PET-MAD-S 1.6 (machine-learned potential) predicts that W$_{2}$VSi$_{2}$C$_{5}$ [P3m1] has an average volume per atom of 11.4 Å³/atom.
DFT-r2SCAN predicts that CuNiH$_{3}$ [Pm$\bar{3}$m] has an average volume per atom of 6.5 Å³/atom.
EAM (force field) gives W$_{3}$Ni$_{2}$ [C2/m] an average volume per atom of 14.5 Å³/atom.
DFT-HSE06 gives BaY$_{2}$O$_{4}$ [Fd$\bar{3}$m] an average volume per atom of 17.5 Å³/atom.
TM predicts that Mg3RhAl3Si2 [P-62m] has an average volume per atom of 16.6 Å³/atom.
DFT-r2SCAN predicts that LiClF [I4/mmm] has an average volume per atom of 14.7 Å³/atom.
OFR2 gives Sr$_{2}$LaSi$_{6}$ [P6/mmm] an average volume per atom of 22.0 Å³/atom.
DFT-HSE06 gives Be$_{3}$HgTe$_{4}$ [P$\bar{4}$3m] an average volume per atom of 25.3 Å³/atom.
MACE-MPA-0 (machine-learned potential) gives Ba$_{2}$SrSnO [P4/mmm] an average volume per atom of 31.6 Å³/atom.
DFT (LDA) predicts that NbS [P$\bar{6}$m2] has an average volume per atom of 14.8 Å³/atom. In the lab, NbS (P-6m2) shows a volume of 15.55 Å³/atom (diffraction).
DFT-PBEsol gives Pb4CdS3Se2 [I4mm] (+1.5% biaxial strain in the (110) plane) an average volume per atom of 26.3 Å³/atom.
SevenNet-0 (machine-learned potential) gives Ca$_{2}$MgSe$_{3}$ [P$\bar{3}$m1] an average volume per atom of 24.4 Å³/atom.